Computed values

| formula | symmetry | system | lab value | theory | remark | result |
|---|---|---|---|---|---|---|
| tetragonal Cs2AuF4 | I4/mmm, no. 139 | +1.2% biaxial strain in the (001) plane | - | PET-MAD-S 1.6 (machine-learned potential) | - | strain energy per atom 1.144 meV atom⁻¹; direction-averaged in-plane stress σip (positive for tension) 0.692 GPa |
| hexagonal YSi2 | P6/mmm, no. 191 | - | - | DFT-PBE | - | D(E) averaged from about 0.2 eV below to about 0.2 eV above EF 0.572 states/eV per atom; mean carrier speed at the Fermi energy 7.170 10⁵ m/s |
| orthorhombic Ba3HfZr2O9 | Cmmm, no. 65 | -1.5% biaxial strain in the (001) plane | - | PET-OMAD-S (machine-learned potential) | - | strain energy per atom 7.467 meV atom⁻¹; direction-averaged in-plane stress σip (positive for tension) -5.679 GPa |
| L12 Pt3Ag | - | +1% biaxial strain in the (110) plane | - | WC | - | D(E) averaged from about 0.2 eV below to about 0.2 eV above EF 0.887 states/eV per atom |
| rhombohedral Li6TeO6 | R-3, no. 148 | - | - | GLLB-SC | doubtful | directional harmonic mean hole mass ⟨1/mh*⟩⁻¹ 6.099 m_0 |
| orthorhombic Na4AuVO5 | Cmcm, no. 63 | - | - | PBE+U | - | a-axis lattice constant 9.703 Å; lattice parameter b 5.848 Å; c-axis length 10.84 Å |
| tetragonal W2MoO9 | P4/mmm, no. 123 | at 4 GPa | - | DFT (LDA) | - | average volume per atom 13.3 Å³ per atom |
| TiTaNbC3 | P-3m1 | P-3m1 order with 0% unlike pairs | - | DFT-PBE | doubtful: it includes the strain energy of another functional's geometry | formation energy from the elements -0.76 eV/atom |
| cubic antiperovskite Mn3InC | - | - | - | r2SCAN+rVV10 | doubtful | average volume per atom 13.4 Å³ per atom |
| orthorhombic SiWO4 | Cmmm, no. 65 | - | - | RPBE | without LO-TO splitting | highest-frequency Γ mode without LO–TO splitting 842 cm⁻¹ |
| B2 GdCd | - | on the lattice of CaCd | - | DFT-PBE | doubtful | D(E) averaged from about 0.2 eV below to about 0.2 eV above EF 1.163 states/eV per atom; spin polarization around the Fermi energy 4.18 % |
| orthorhombic MnCoNi2 | Pmmm, no. 47 | -1.6% uniaxial strain along [100] | - | DFT-PBEsol | - | net magnetic moment μ 0.00 μ_B/atom |
| hexagonal La2ScFeO6 | P-6m2, no. 187 | - | - | SevenNet-0 (machine-learned potential) | not the ground state | stiffness matrix element C44 70.71 GPa; Poisson's ratio (Voigt–Reuss–Hill average) 0.355; speed of sound (longitudinal, polycrystalline) 6.115 km/s; speed of sound (shear waves, polycrystal) 2.901 km/s; elastic-constant Debye temperature TD 394.3 K |
| cubic PtSi | Pm-3m, no. 221 | - | PtSi (Pnma): formation enthalpy -120 kJ/mol (298.15 K) | DFT-PBEsol | doubtful: it includes the strain energy of another functional's geometry | formation energy from the elements -0.27 eV/atom |
| tetragonal PtMn | P4/mmm, no. 123 | - | - | LAK | - | net magnetic moment μ 0.00 μ_B/atom |
| MgCu2-type ZrV2 | - | - | - | TPSS | - | formation energy from the elements 0.05 eV/atom |